First-principles data

DFT (r2SCAN) predicts that orthorhombic Li4Ba3As4 [Immm, #71] has a shear modulus of 27 GPa and a Young's modulus of 66 GPa.

DFT (r2SCAN) gives cubic Ho7S8 [Fm-3m, #225] a volume of 22 Å³/atom.

hybrid DFT (HSE06) predicts that tetragonal AgHg2AlSe4 [I-42m, #121] has a theoretical least direct gap of 0.99 eV.

an independent-particle absorption spectrum (r²SCAN, shifted to HSE06's gap) predicts that cubic RaZrO3 [Pm-3m, #221] has a theoretical height of the onset of absorption above the band gap of 0.18 eV, a birefringence at 589 nm of 0.000 and a refractive index at 589 nm of 2.10.

PBEsol, at 300 K with vibrations gives orthorhombic CrZn5 [Cmmm, #65] a volume at 300 K with vibrations by PBEsol of 13.87 Å³ per atom.

Boltzmann equation in r²SCAN+rVV10, with Ga's mass set to 114.8 gives orthorhombic ScGaS3 [Cmc2_1, #36] (temperature: 300, mass of: Ga, mass: 114.8) a mean lattice thermal conductivity at 300 K by the Boltzmann equation in r2SCAN, with one element's mass changed of 7.39 W/(m K), a lattice thermal conductivity in its best direction at 300 K by the Boltzmann equation in r2SCAN, with one element's mass changed of 12.48 W/(m K), a lattice thermal conductivity in its worst direction at 300 K by the Boltzmann equation in r2SCAN, with one element's mass changed of 1.54 W/(m K), a ratio of the best direction's lattice thermal conductivity to the worst's at 300 K by the Boltzmann equation in r2SCAN, with one element's mass changed of 8.10, a mean lattice thermal conductivity with one isotope of each element at 300 K by the Boltzmann equation in r2SCAN, with one element's mass changed of 7.46 W/(m K) and a mean width of the phonons, as a share of their frequency, at 300 K by the Boltzmann equation in r2SCAN, with one element's mass changed of 1.55 %.

Monte Carlo on r²SCAN's valleys gives ZnSiAsP [I212121] (bands: r2scan, direction: fastest, kelvin: 300, field: 100, length: 50) an electron mobility along the field by Monte Carlo of 670 cm²/(V s).

r²SCAN+rVV10 gives the (01-13) surface of SbTe2 [P-3m1] a surface energy of 0.3 J/m2.

r²SCAN, quasi-harmonic to first order predicts that TaMoN [P4/nmm] has a mean linear thermal expansion at 300 K by r2SCAN of 5.2 10⁻⁶/K, a mean linear thermal expansion from 300 to 1000 K by r2SCAN of 6.05 10⁻⁶/K, a mean Grüneisen parameter at 300 K by r2SCAN of 1.80 and a thermal pressure coefficient at 300 K by r2SCAN of 4.95 MPa/K.

DFT (r2SCAN) gives rhombohedral YCu4P2 [R-3m, #166] a density of 6.73 g/cm³, an energy above competing phases of 42 meV/atom, a cohesive energy of 4.34 eV/atom and a states at Fermi level of 0.15 per eV per atom.

AMSET without the carriers' screening of phonons (r²SCAN's bands fitted to HSE06's, with spin-orbit coupling) gives rhombohedral HgZnSeS [R3m, #160] a mobility of electrons at 900 K by AMSET of 90 cm²/(V s), a peak power factor with electrons at 900 K by AMSET of 4.2 μW/(cm K²), a Seebeck coefficient with 10¹⁹ electrons per cm³ at 900 K by AMSET of -180 μV/K, a peak figure of merit with electrons at 900 K for an assumed lattice of 0.30, a mobility of electrons at 900 K by AMSET along the second-best axis of 90 cm²/(V s) and a rate at which polar phonons scatter electrons in the pure crystal at 900 K of 134.5 per ps.

PBE0 predicts that cubic Ba6HfO8 [Fm-3m, #225] (remark: without LO-TO splitting) has a highest zone-center phonon frequency of 561 cm-1.

strained cells' levels (r²SCAN, without spin-orbit coupling) predicts that tetragonal NaAlSe2 [I4/mcm, #140] has an electrons' deformation potential of 3.9 eV.

Boltzmann equation in r²SCAN, with Cd's mass set to 40 predicts that Cd3Ti2O7 [Cmc21] (temperature: 300, mass of: Cd, mass: 40.0) has a share of the lattice thermal conductivity that is tunnelling between modes at 300 K by the Boltzmann equation in r2SCAN, with one element's mass changed of 31.43 %, a share of the heat-carrying phonons' scattering that is by four-phonon collisions at 300 K by the Boltzmann equation in r2SCAN, with one element's mass changed of 11.7 %, a free path beyond which half of the heat is carried at 300 K by the Boltzmann equation in r2SCAN, with one element's mass changed of 22.9 nm, a lattice thermal conductivity along a at 300 K by the Boltzmann equation in r2SCAN, with one element's mass changed of 3.20 W/(m K), a lattice thermal conductivity along b at 300 K by the Boltzmann equation in r2SCAN, with one element's mass changed of 3.08 W/(m K) and a lattice thermal conductivity along c at 300 K by the Boltzmann equation in r2SCAN, with one element's mass changed of 2.94 W/(m K).

vdW-DF-cx gives orthorhombic DyAsTe [Pnma, #62] a volume of 24 Å³/atom. When DyAsTe (Pnma) is measured, the volume is 24.71 Å³/atom (153 K, diffraction).

r²SCAN+rVV10 predicts that hexagonal Y10In3Bi3 [P-62m, #189] has a theoretical band gap of 0.0 eV.